Computed values

MoCoGe [P-62m, hexagonal] by MACE-MPA-0 (machine-learned potential) -> elastic modulus C44 104.6 GPa, Poisson's ratio (Voigt–Reuss–Hill average) 0.353, longitudinal sound speed in the polycrystalline material 5.723 km/s, polycrystalline shear wave velocity 2.727 km/s, θD from elastic constants 385.9 K
tetragonal MoB, biaxial ε∥ = -1.6%, (001) plane by LDA -> average volume per atom 9.8 Å3/atom; vs experiment: unstrained MoB (I41/amd): volume 10.23 Å³/atom (diffraction)
Ti2CSi [Pmmn, orthorhombic], at 3 GPa by LDA -> average volume per atom 12.4 Å3/atom
GeSc2Se2Te2 [I-4m2], +0.8% biaxial strain in the (001) plane by HSE06 (remark: doubtful: the step to a band edge, which was taken from another method's bands, may not hold here) -> calculated E_gap 0.72 eV
trigonal Te [P3221, trigonal] by SCAN (remark: doubtful: it includes the strain energy of another functional's geometry) -> energy relative to the P3121 phase 0.03 meV per atom
ZnSiO3 [Imm2, orthorhombic] by PBEsol -> longest O bond length in the first coordination shell 2.029 Å
CdZn2Se3 [P3m1, trigonal] by PBEsol -> bulk elastic modulus 60 GPa
Zn5S3Te2 [I-4m2, tetragonal] by PBEsol+D3(BJ) -> minimum optical phonon frequency ω_min at the Γ point (imaginary modes negative) 29.68 cm^-1
Cd2TiSnO6 [R3, rhombohedral], biaxial ε∥ = +0.8%, (0001) plane by r2SCAN -> total energy per atom referenced to zero strain 1.543 meV per atom, mean in-plane stress (negative in compression) 2.620 GPa
Na2NiF6 [Fm-3m, cubic] by PET-OMat-S (machine-learned potential) -> bulk elastic modulus 29 GPa
β-Si3N4, (10-10) in-plane biaxial strain of +2%, no out-of-plane cell relaxation by PBEsol -> harmonic average of the effective mass of holes over crystal directions 1.006 m₀, mean in-plane stress (negative in compression) 10.82 GPa
β-MoSi2 [P6222, hexagonal] by PET-OMat-S (machine-learned potential) -> formation energy -0.45 eV atom⁻¹; vs experiment: MoSi2 (I4/mmm): formation enthalpy -31.48 kcal/mol (298 K)
Pb3C2Ge [P3m1, trigonal] by r2SCAN -> average volume per atom 22.8 Å3/atom
cubic YSn3 by PBEsol -> ρ 7.411 g cm⁻³, average nearest-neighbor distance 3.279 Å, length of lattice vector a 4.637 Å, average nearest-neighbor distance at the 12-coordinate Y site 3.279 Å; vs experiment: a = 4.667 Å (experimental value quoted from Kawashima et al.)
ZrO2 [C2/m, monoclinic], in the unit cell of TiO2 by optB88-vdW (remark: doubtful: a control may not isolate what it is meant to, or may not be quite as described) -> harmonic average of the effective mass of holes over crystal directions 3.402 m₀
L21 MnNi2Sb by PBE -> net spin moment 0.99 μB per atom; vs experiment: saturation moment per atom 0.925 μB (low-temperature magnetization)
PtPbCSn [P3m1, trigonal] by r2SCAN -> calculated E_gap 0.00 eV
SrBaZr2O6 [P4/mmm] by r2SCAN -> energy difference ΔE with respect to the Amm2 ordered configuration 2.020 meV per atom
ScInN2 [P4/mmm, tetragonal] by PBEsol (remark: without LO-TO splitting) -> highest phonon wavenumber at q = 0 (without LO–TO splitting) 507 cm^-1
Sr2TiHfO6 [Fm-3m, cubic] by PBEsol -> ρ 6.484 g cm⁻³, average nearest-neighbor distance 2.133 Å, length of lattice vector a 7.988 Å, average nearest-neighbor distance at the 6-coordinate Hf site 2.046 Å
GaAl2 [P-3m1, trigonal], (0001) in-plane biaxial strain of +2.4%, no out-of-plane cell relaxation by PET-OMat-S (machine-learned potential) (remark: without LO-TO splitting) -> highest phonon wavenumber at q = 0 (without LO–TO splitting) 253 cm^-1
Si6CGe5 [P3m1, trigonal], biaxial ε∥ = +1.6%, (0001) plane by GFN1-xTB (tight binding) -> average volume per atom 21.4 Å3/atom
Ag2BiPS4 [C2/m, monoclinic] by PBEsol -> formation energy -0.09 eV atom⁻¹
alpha-CuInSe2 by PBEsol -> formation energy -0.41 eV atom⁻¹; vs experiment: formation enthalpy -200 kJ/mol